## AgY₆S₄ (Cmcm, #63)
r²SCAN results
volume: 23.2 Å3/atom

## Al₂Cu₅Ni (P4/mmm, #123)
r²SCAN results
volume: 11.8 Å3/atom

## HgRb₂Cl₄ (P2₁/m, #11)
r2SCAN+rVV10 results
volume: 31.9 Å3/atom

## Ni₂CaO₄ (P2/c, #13)
r2SCAN+U results
volume: 11.2 Å3/atom

## HgAgY₂ (Fm3̄m, #225)
r²SCAN results
volume: 24.6 Å3/atom

## CuAg₆Se₄ (I4̄2m, #121)
r²SCAN results
volume: 19.9 Å3/atom

## C₅H₇Cl₃O (P2₁/c, #14)
r2SCAN+rVV10 results
volume: 11.8 Å3/atom
experiment: volume 13.03 Å³/atom (190 K, diffraction)

## PaNiCu₂O₆ (C2/c, #15)
r2SCAN+U results
volume: 11.0 Å3/atom

## NaNdS₂O₈ (P1̄, #2)
r²SCAN results
volume: 12.8 Å3/atom
experiment: volume 13.00 Å³/atom (diffraction)

## K2PaI2Br4 (C2/m)
r2SCAN+rVV10 results
volume: 38.1 Å3/atom

## Zr₄SiC₂Sb (P6̄m2, #187)
r²SCAN results
volume: 17.1 Å3/atom

## TaOBr2 (C2/m)
r2SCAN+rVV10 results
volume: 22.6 Å3/atom

## PuRb₃F₆ (C2, #5)
r2SCAN+U results
volume: 22.0 Å3/atom

## PbTl₂NaBr₅ (Cmc2₁, #36)
r2SCAN+rVV10 results
volume: 32.6 Å3/atom

## CaLaNi4 (F-43m)
r²SCAN results
volume: 15.6 Å3/atom

## Rh₄CoLa₂P₃ (P4̄m2, #115)
r²SCAN results
volume: 16.9 Å3/atom

## InZnPt₂Ba (I4̄m2, #119)
r²SCAN results
volume: 22.6 Å3/atom

## CuAsBrCl₆ (P1, #1)
r2SCAN+U+rVV10 results
volume: 27.8 Å3/atom

## CaAgRb₂I₅ (Cmc2₁, #36)
r2SCAN+rVV10 results
volume: 39.8 Å3/atom

## AgNiMg₄ (P4/mmm, #123)
r²SCAN results
volume: 17.9 Å3/atom

## SnCd₂Rb₃F₉ (P3̄m1, #164)
r²SCAN results
volume: 18.3 Å3/atom

## Sn₃IrLa₂ (Cm, #8)
r²SCAN results
volume: 26.5 Å3/atom

## C14H11CdClN4S (P-1)
r2SCAN+rVV10 results
volume: 11.2 Å3/atom

## C₁₄H₁₃PS (P2₁, #4)
r2SCAN+rVV10 results
volume: 10.1 Å3/atom